Simulation summary

beta-O$_{2}$Sb (#15) by r2SCAN → electronic permittivity by r2SCAN 4.73
Mn$_{2}$Pd$_{9}$Ru (#164) by r2SCAN → net magnetic moment 1.13 μB per atom
Au$_{2}$Cs$_{4}$Pd (#122) by PBE → net magnetic moment 0.00 μB per atom
Cl$_{4}$CrK$_{2}$ (#64) by r²SCAN+rVV10 → splitting of the conduction edge between the spins 1.40 eV
Ce$_{3}$Np$_{2}$O$_{10}$ (#166) by r2SCAN → shear modulus 74 GPa, Young's modulus 197 GPa
α-AlLiO$_{4}$Si (#146), start: r²SCAN by G0W0 from r²SCAN → least direct gap by G0W0 from r2SCAN 8.90 eV, excess of the least direct gap over the band gap by G0W0 from r2SCAN 0.11 eV
GdYSc2O6 (Pmc21) by PBE → largest atomic moment 6.79 μB, magnetisation 0.00 T, lead of parallel spins over the best other order -3 meV per magnetic atom
KO$_{3}$U (#221) by HSE06 → calculated band gap 3.76 eV
B$_{2}$GeMgO$_{6}$ (#148) by HSE06 → formation energy -2.36 eV per atom
Al$_{2}$CoPTh (#107) by r2SCAN → shear modulus 68 GPa, Young's modulus 170 GPa
CCl$_{8}$Hf (#2) by r²SCAN+rVV10 → calculated least direct gap 4.19 eV
AuTaZn (#216) by r2SCAN → net magnetic moment 0.00 μB per atom
BiMgMn (#11) by r2SCAN → volume 22.6 Å³ per atom
K5Mo11O31 (P1) by r²SCAN+U → volume 13.1 Å³ per atom
BaGeRh$_{2}$Sb (#107) by r2SCAN → formation energy -0.80 eV per atom
O$_{2}$Sn (#164) by r²SCAN+rVV10 → density 6.34 g/cm³, cohesive energy 4.77 eV/atom [measured: O2Sn (P42/mnm): cohesive energy 1381.1 kJ/mol (standard enthalpy of atomisation at 298 K); O2Sn (cassiterite, P42/mnm): density 6.95 g/cm³ (single crystal)]
B$_{2}$Li$_{2}$Se$_{5}$ (#63) by PBE → volume 24.3 Å³ per atom [measured: B2Li2Se5 (C2/c): volume 18.25 Å³/atom (diffraction)]
Cd$_{2}$O$_{6}$SrTe (#2) by HSE06 → calculated band gap 2.77 eV
CoGeNi$_{2}$ (#139) by r2SCAN → net magnetic moment 0.65 μB per atom
P$_{2}$S$_{16}$ (#1) by r²SCAN+D4 → density 1.95 g/cm³
Bi$_{2}$O$_{5}$Ti (#107) by r²SCAN+rVV10 → calculated band gap 2.29 eV
In$_{4}$LiPt (#97) by PBE → volume 21.1 Å³ per atom
Cd$_{3}$Y (#225) by r2SCAN → density 7.81 g/cm³, energy above competing phases 22 meV/atom, cohesive energy 2.14 eV/atom, states at Fermi level 0.31 per eV per atom
Cs$_{2}$F$_{6}$Pb (#164) by G0W0 from r²SCAN, before the exciton → calculated band gap by G0W0, before the exciton 7.51 eV